DFT results

formula & symmetry & system & functional & result & expt. \\
\hline
AgAuTe & C2/m, no. 12 & - & DFT (PBEsol) & lattice constant a 7.517 Å; lattice constant b 6.598 Å; lattice constant c 5.671 Å & - \\
Mo4N5W & P-6m2, no. 187 & C-on-N substitution (C_{N}) (site 3 of 3), 1 out of 20 & r2SCAN meta-GGA & lattice constant a 2.865 Å; lattice constant c 14.23 Å; mean distance from the doped site to its 6 nearest neighbours 2.177 Å; change in volume per atom 0.110 % & - \\
SrSnO3 & Imma & C substituting for O (3-fold site), 1 in 18 & HSE06 hybrid DFT & lattice constant a 5.738 Å; lattice constant b 8.134 Å; lattice constant c 5.765 Å; mean distance from the doped site to its 2 nearest neighbours 2.134 Å; change in volume per atom 1.944 % & - \\
Si4CGe3 & Pmm2 & - & r2SCAN meta-GGA & lattice constant a 3.718 Å; lattice constant b 3.720 Å; lattice constant c 21.23 Å & - \\
Mg2SiTe4 & I-42m & Bi substituting for Si, 1 in 8 & r2SCAN meta-GGA & lattice constant a 6.619 Å; lattice constant c 11.21 Å; mean distance from the doped site to its 4 nearest neighbours 2.926 Å; change in volume per atom 0.992 % & - \\
Hf5Al2N3 & R-3m & Co substituting for Al, 1 in 8 & r2SCAN meta-GGA & lattice constant a 3.179 Å; lattice constant c 50.55 Å; mean distance from the doped site to its 12 nearest neighbours 3.026 Å; change in volume per atom -0.379 % & - \\
Sc5Si3 & P63/mcm & - & r2SCAN meta-GGA & lattice constant a 7.888 Å; lattice constant c 5.833 Å & a = 7.861, c = 5.812 Å (cell quoted from ICSD entry 23932) \\
double perovskite InO6SbSr2 & - & S-on-O substitution (S_{O}) (site 3 of 3), 1 out of 24 & r2SCAN meta-GGA & lattice constant a 5.810 Å; lattice constant b 5.851 Å; lattice constant c 9.982 Å; mean distance from the doped site to its 2 nearest neighbours 2.364 Å; change in volume per atom 3.067 % & - \\